Simulation summary

YScNi2Bi2 (P-4m2)
functional: PET-OMAD-S (machine-learned potential)
bulk modulus K: 88 GPa

gamma-AlTi (P4/mmm)
functional: DFT (LDA)
cell volume per atom: 15.4 A^3/atom

GaScN2 (P3m1), ε_biax = +1% in the (0001) plane
functional: DFT-PBEsol
C33: 166.6 GPa
C44: 60.35 GPa
strain energy Es: 1.626 meV atom⁻¹
average in-plane stress (σxx + σyy)/2 (tensile > 0): 2.190 GPa
polycrystalline Poisson's ratio ν (Hill average): 0.330
isotropic aggregate VP: 6.988 km s⁻¹

RbI (Pm-3m), on the lattice of CsI
functional: HSE06@PBE
calculated band-gap energy: 4.01 eV
lab value: unstrained RbI (rocksalt, Fm-3m): band gap = 6.1 eV

MoHfN (P3m1)
functional: PET-OMAD-S (machine-learned potential)
softest optical mode frequency at q = 0 (negative if unstable): 109.0 1/cm

smithsonite (ZnCO3) (R-3c)
functional: DFT-PBE
average electron effective mass: 0.67 mₑ

L12 Ir3Hf, ε_biax = +2.4% in the (001) plane
functional: DFT (LDA)
D(E) averaged from about 0.2 eV below to about 0.2 eV above EF: 0.667 states/eV per atom
⟨vF⟩: 5.288 10⁵ m/s
isotropically averaged Drude plasma energy: 6.236 eV
intraband plasma energy for polarisation parallel to the basal plane: 6.134 eV
c-axis Drude plasma frequency: 6.435 eV
product of resistivity and electron mean free path, averaged over directions: 7.782 10⁻¹⁶ Ω m²

C (Fd-3m), at 9 GPa
functional: GW (G0W0 from PBE)
calculated min. direct gap: 7.503 eV
lab value: C (diamond, Fd-3m) at ambient pressure: smallest direct gap = 7.3 eV

CuAl (P4/mmm)
functional: DFT (r2SCAN)
remark: doubtful: it includes the strain energy of another functional's geometry
ΔE_mix vs. Fm-3m Cu and Fm-3m Al: -172.0 meV atom⁻¹

rutile SnO2 (P42/mnm), at 3 GPa
functional: DFT-PBEsol
volumetric strain: -1.530 %

WTiN (P3m1)
functional: DFT-PBE
cell volume per atom: 12.3 A^3/atom

Ca3GeP (Pm-3m)
functional: PW91
bulk modulus K: 35 GPa